First-principles data

1. In2AlP2As (P3m1): DFT-PBEsol V/N 24.5 Å³/atom
2. beta-TaNO (P21/c), (001) surface, 10.3 Å film: DFT-r2SCAN surface formation energy 1.84 J m-2
3. MgZnO2 (Pmn21), substitutional Fe impurity at the Zn site (Fe_Zn), substituted fraction x = 1/8: vdW-DF-C09 total magnetization of the cell 4.076 μ_B, largest single-site spin moment (m_max) 3.568 μ_B
4. hexagonal GeSb2Te4(10-11) surface (R-3m), 7.5 Å thin film: DFT-r2SCAN work function 5.03 eV
5. PtSeTe (P3m1), neutral Pt vacancy (V_Pt), supercell of 27 atoms: DFT-PBE density of states within about 0.4 eV of the Fermi energy 0.378 states/eV per atom
6. WSTe (P63mc), two-dimensional (2D) nanosheet, N = 2 layers: HSE06@PBE calculated electronic band gap 0.58 eV
7. TaWMo2Se8 (P-6m2), neutral antisite W on the Mo sublattice (W_Mo), supercell size: 36 atoms, reference: pure elements: PBE+D3(BJ) formation energy 0.35 eV
8. GaAl2AsP2 (Imm2): PBE+D3 calculated electronic band gap 1.47 eV
9. Co (Fd-3m): SevenNet-0 (machine-learned potential) V/N 11.4 Å³/atom; vs measured: Co (Fm-3m): volume = 11.13 Å³/atom (diffraction)
10. Cu2SnS3 (Cc), (010) surface, 11.6 Å film: DFT-r2SCAN E_vac − E_CBM 4.68 eV
11. Pb2Ge2Se3Te3 (Cm): optB88-vdW density of states within about 0.4 eV of the Fermi energy 0.507 states/eV per atom
12. Ta2Nb3CN4 (I4/mmm): DFT-r2SCAN (remark: doubtful: it includes the strain energy of another functional's geometry) E_f -1.00 eV atom⁻¹